* Ga₂Se₂S (Imm2, No. 44): hybrid DFT (HSE06) calculated minimum vertical gap between the valence and conduction bands 2.28 eV, calculated band gap with SOC 2.25 eV
* MnSi₂O₆(110) surface (P4₂/mnm, No. 136): r2SCAN+U VBM depth below vacuum 7.69 eV
* ZnMg₃Se₄ (P4̄3m, No. 215): r2SCAN+rVV10 cell volume per atom 25.1 Å³ per atom
* Zr₂Lu₂O₇ (C2/m, No. 12): PBE0, of the electrons alone, at long wavelengths birefringence δ 0.058, refractive index (RI) 1.835
* Ga₇ZnCa₂ (P4̄m2, No. 115): DFT (r2SCAN) cell volume per atom 19.5 Å³ per atom
* ThSrBa₂Te₇ (Imm2, No. 44): r2SCAN+rVV10 lattice contribution to the thermal conductivity at room temperature, maximized over direction (Boltzmann equation, r2SCAN functional) 0.63 W/(m K)
* ZnLi₂SiS₄ (Pc, No. 7): DFT (r2SCAN) formation energy from the elements -1.18 eV/atom
* α-Ni₂ThP₂: r2SCAN, from the optical spectrum Drude plasma energy ħω_p 2.69 eV
* LuGaO3 (P63cm): PBE0 static dielectric constant ε0 12.0
* BaMg2S3 (Immm), (011) surface: DFT (r2SCAN) surface energy per unit area 0.56 J m-2
* HgCu₂GeSeS₃ (Cm, No. 8): DFT (r2SCAN) λ (r2SCAN, 0.05 holes/atom) 0.154, ω_log (r2SCAN, 0.05 holes/atom) 12.0 meV, superconducting critical temperature Tc at a hole doping of 0.05 per atom (anisotropic theory, r2SCAN) 0.0 K, r2SCAN Tc for p-type doping of 0.05 holes per atom 0.0 K
* HoAsO4 (I41/a): hybrid DFT (HSE06) (remark: 4f levels left out) calculated minimum vertical gap between the valence and conduction bands 6.10 eV
* ZrGeTe₃(102) surface (Pnma, No. 62): DFT (r2SCAN) surface energy per unit area 0.07 J m-2
* Ti₅Sc₃N₈ (R3̄m, No. 166): DFT (r2SCAN) ρph(300 K) along the best-conducting direction (r2SCAN) 22.91 micro-ohm cm, resistivity ratio of the least conductive to the most conductive direction at the r2SCAN level 1.04, ρph(77 K) from Ziman's formula with r2SCAN 1.81 micro-ohm cm, r2SCAN relative temperature coefficient of the electron-phonon resistivity, d(ln ρ)/dT, at room temperature 0.452 % per K, Drude mean free time of electrons at room temperature from the r2SCAN functional 7.6 fs, Drude plasma frequency calculated with r2SCAN 5.26 eV
* Ag2CuFeO4 (P2/m): r2SCAN+U with the gap of HSE06, with independent particles k_film(365 nm) 1.07, refractive index n of the film at 365 nm 2.62
* AlPa₃ (I4/mmm, No. 139): DFT (r2SCAN) r2SCAN superconducting coherence length in the clean limit 1626 nm, clean-limit London penetration depth (r2SCAN) 48 nm, λ × mean-squared phonon energy 69.6 meV², ω_log (r2SCAN) 10.6 meV
* HfIrSn (P-62m), (30-32) surface: DFT (r2SCAN) surface energy per unit area 1.48 J m-2
* ZnKAs (P6₃/mmc, No. 194): an optimally tuned hybrid (PBE-based) tuned short-range Hartree–Fock exchange fraction 29.5 %, spread of the WF selected for tuning 3.72 Å²
* ZnAg₂Br₂Cl₂(201) surface (Pmn2₁, No. 31): r2SCAN+rVV10 surface energy per unit area 0.26 J m-2
* InMnLaO₅(100) surface (Pbam, No. 55): r2SCAN+U surface energy per unit area 1.26 J m-2
* chalcopyrite ZnSiAs2 (I-42d), temperature: 300: DFT (PBEsol) κL in the highest-conductivity direction (BTE, PBEsol, 300 K) 20.17 W/(m K), PBEsol-BTE mean phonon thermal conductivity at room temperature neglecting phonon-isotope scattering 19.87 W/(m K), τ_4ph⁻¹/τ_tot⁻¹ of heat-carrying modes (300 K, BTE, PBEsol) 12.2 %, thermal-conductivity-weighted median phonon mean free path Λ50 at room temperature (Boltzmann transport, PBEsol) 277.0 nm, a-axis lattice thermal conductivity at room temperature (BTE, PBEsol) 20.17 W/(m K), BTE-calculated LTC parallel to the b axis at room temperature using the PBEsol functional 20.17 W/(m K); vs lab value: thermal conductivity 14 W/(m K) (300 K)
* Sc₃RbTe₄(0001) surface (P6₃/mmc, No. 194): r2SCAN+rVV10 surface energy per unit area 0.50 J m-2
* UMg₂CaN₄ (I4/mmm, No. 139): DFT (r2SCAN) formation energy from the elements -1.33 eV/atom
* BiGa2S4 (P4/nnc): HSE06+D3 magnetic moment 0.00 Bohr magnetons per atom